Calculated properties

compound & space group & system & functional & remark & calculated lowest direct bandgap [eV] & experiment \\
\hline
ErCl$_{3}$ & C2/m, no. 12 & - & RPBE & 4f levels left out & 5.42 & - \\
NaBaP3O9 & P212121 & on the r2SCAN structure & G0W0@HSE06 & - & 9.69 & - \\
cubic Y$_{2}$O$_{3}$ & Ia-3, no. 206 & - & PBE0 & - & 6.43 & band gap = 5.6 eV (approximate) \\
Cs2HfF6 & P-3m1 & - & AM05 & - & 7.34 & - \\
Bi$_{4}$GeTe$_{7}$ & P-3m1, no. 164 & - & PBE0 & - & 1.78 & band gap = 0.21 eV (powder, temperature dependence of resistivity in the intrinsic region) \\
LaCsP$_{4}$O$_{12}$ & P2$_{1}$, no. 4 & - & BEEF-vdW & - & 4.54 & - \\
gray Se & - & - & DFT-PBEsol & - & 0.45 & smallest direct gap = 1.95 eV (at an unstated temperature) \\
CaWO4 & I41/a & on the r2SCAN structure & evGW0 & - & 6.89 & - \\
Mo$_{3}$Zn$_{2}$O$_{8}$ & P6$_{3}$mc, no. 186 & on the r2SCAN+U structure & r2SCAN0 & - & 3.87 & smallest direct gap = 1.9 eV (single crystal, photoelectrochemical photocurrent spectrum) \\
Ga$_{3}$CuK$_{2}$Se$_{6}$ & C2/c, no. 15 & on the r2SCAN+rVV10 structure & DD-RSH-CAM with spin-orbit coupling & - & 3.14 & - \\
alpha-BeH$_{2}$ & - & - & HSE06+D3 & - & 6.49 & - \\
MgAl2O4 spinel & Fd-3m & - & rVV10 & - & 5.00 & - \\
BaV$_{2}$O$_{6}$·H$_{2}$O & P2$_{1}$2$_{1}$2$_{1}$, no. 19 & - & optB86b-vdW & - & 3.12 & - \\
ZnYCsSe$_{3}$ & Cmcm, no. 63 & - & hybrid DFT (HSE06) & - & 3.13 & band gap = 2.29 eV (orthorhombic, single crystal, (001) face) \\
RbInS2 & C2/c & on the r2SCAN+rVV10 structure & r2SCAN0 & - & 4.25 & - \\
delafossite InCuO$_{2}$ & - & - & r2SCANh & - & 2.24 & - \\
orthorhombic CuGeO$_{3}$ & - & - & r2SCANh & - & 3.58 & CuGeO3 (dehydrated dioptase type, R-3): band gap = 3.47 eV (powder, 300 K, UV-VIS reflectance) \\
neodymium orthoferrite (FeNdO$_{3}$) & - & - & PBE0 & 4f levels left out & 4.38 & optical gap = 2.06 eV (orthorhombic) \\
RbSn2Br5 & I4/mcm & on the r2SCAN+rVV10 structure & LC-ωPBE & - & 7.76 & optical gap = 3.2 eV (powder, optical spectroscopy) \\
rock-salt CaSe & Fm-3m, no. 225 & on the r2SCAN+rVV10 structure & HISS & - & 4.50 & smallest direct gap = 4.9 eV \\
chalcopyrite-type ZnGeP$_{2}$ & - & on the r2SCAN structure & G0W0@r2SCAN & - & 2.15 & smallest direct gap = 2.37 eV (chalcopyrite, 300 K, A transition, pseudodirect material) \\
cubic diamond (C) & - & - & r2SCAN0 & - & 7.91 & smallest direct gap = 7.3 eV (ultraviolet reflectance with Kramers-Kronig analysis) \\
Ti$_{3}$O$_{7}$H$_{2}$ & C2/m, no. 12 & - & SCAN & - & 3.62 & Ti3O7H2 (layered trititanate, C2/m): band gap = 3.65 eV (nanostructure, UV-vis diffuse reflectance) \\
CuBiOSe & P4/nmm, no. 129 & - & r2SCAN0 & - & 2.15 & - \\